Simulation summary

DFT (r2SCAN) gives HfMo3W2N6 [P3m1, No. 156] a volume per atom of 10.3 A^3/atom.

LDA+U gives RbFeCl3 [Pm-3m] (-0.75% uniaxial strain along [001]) (remark: doubtful: the average over energy may be far from the value at the Fermi level itself, and can even change the other way) a density of states within about 0.4 eV of the Fermi energy of 0.821 states/eV per atom.

As measured, LuTaO4 (P2/c) has a volume of 11.92 Å³/atom (diffraction). DFT (r2SCAN) gives LuTaO4 [Cmc21, No. 36] a volume per atom of 13.1 A^3/atom.

hybrid DFT (HSE06) predicts that ScAlO3 [R-3c, No. 167] has a calculated lowest direct bandgap of 5.801 eV.

DFT-PBEsol gives Eu3HgSTe3 [R3m, No. 160] a volume per atom of 29.3 A^3/atom.

MACE-MPA-0 (machine-learned potential) predicts that Ni7Au2 [P-31m, No. 162] has a lowest optical phonon frequency at Γ (imaginary shown as negative) of 62.93 1/cm.

MS-PBEl gives Fe5Ga7 [I4mm, No. 107] (remark: doubtful: it includes the strain energy of another functional's geometry) a ΔEf of -0.06 eV per atom.

SevenNet-l3i5 (machine-learned potential) gives Pd5AuCd2 [I4/mmm] a C44 of 69.40 GPa, a Poisson's ratio (Voigt–Reuss–Hill average) of 0.372, a longitudinal wave velocity of the polycrystalline aggregate of 3.961 km/s, a transverse wave speed cT in a polycrystalline solid of 1.787 km/s and a ΘD (elastic) of 234.5 K.

DFT (r2SCAN) gives AsTe [Fm-3m, No. 225] (+3.6% shear strain between [001] and [110]) a mean NN distance of 2.952 Å, a minimum distance from As to its nearest neighbors of 2.952 Å and a longest As–X distance (X = first-shell neighbor) of 2.952 Å.

DFT (r2SCAN) gives Cu4Al3Sn3 [P3m1, No. 156] a calculated bandgap of 0.00 eV.

PET-OMat-S (machine-learned potential) gives Ir2TiCuAl2 [P4mm, No. 99] a volume per atom of 14.4 A^3/atom.

DD-RSH-CAM gives C10H10Cl2HgN6O2 [P-1, No. 2] (at 1.5 GPa) a calculated bandgap of 5.33 eV.

r2SCAN+D3(BJ) predicts that Pb4H6Cl10Si4 [P-1, No. 2] (at 3 GPa) has a density ρ of 4.377 g/cm^3, a mean NN distance of 1.932 Å, a minimum distance from Cl to its nearest neighbors of 2.035 Å, a longest Cl–X distance (X = first-shell neighbor) of 2.104 Å and a relative volume change of -19.79 %.

DFT-PBEsol predicts that Pt2P [P4/mmm, No. 123] has a ΔEf of -0.23 eV per atom.

DFT (r2SCAN) predicts that B5P2Bi2Sb [R3m, No. 160] (-2.4% biaxial strain in the (11-20) plane) has a calculated bandgap of 0.00 eV.

DFT (r2SCAN) predicts that TaTiIr10 [Pmmm, No. 47] (-1% biaxial strain in the (001) plane) has a volume per atom of 14.4 A^3/atom.

DFT-PBEsol gives delafossite AgAlO2 [R-3m, No. 166] (+0.75% uniaxial strain along [11-20]) (remark: doubtful) a hole effective mass mh* harmonically averaged over directions of 1.121 mₑ.

HSE06+D3(BJ) predicts that Ge6H22N2O6P2 [P21/c, No. 14] has a me* of 0.94 mₑ.

MACE-MPA-0 (machine-learned potential) predicts that Ti2Co4ZnAl [P4/mmm, No. 123] has an incompressibility of 178 GPa.

DFT-PBEsol gives V2CoNi3 [P4/mmm] (remark: without LO-TO splitting) a highest phonon wavenumber at q = 0 (without LO–TO splitting) of 284 1/cm.

SOGGA11 predicts that CaMn2P2 [I4/mmm] (spins ferromagnetic) (remark: doubtful: it includes the strain energy of another functional's geometry) has a ΔEf of -0.82 eV per atom.

DFT (r2SCAN) gives ZrPdSi [Pnma] (at 4 GPa) a longest Si–X distance (X = first-shell neighbor) of 2.814 Å and a relative volume change of -2.205 %.

DFT (r2SCAN) gives V2Ti3Si4 [P21/c] (+0.75% biaxial strain in the (001) plane) a lattice constant a of 6.619 Å, a lattice constant b of 6.644 Å, a c of 6.310 Å, a density ρ of 4.544 g/cm^3, a mean NN distance of 2.465 Å and a minimum distance from V to its nearest neighbors of 2.560 Å.

r2SCAN+rVV10 gives Zr2SnS6 [P-3m1, No. 164] a lattice constant a of 3.670 Å, a c of 17.64 Å, a density ρ of 3.983 g/cm^3 and a mean NN distance of 2.568 Å.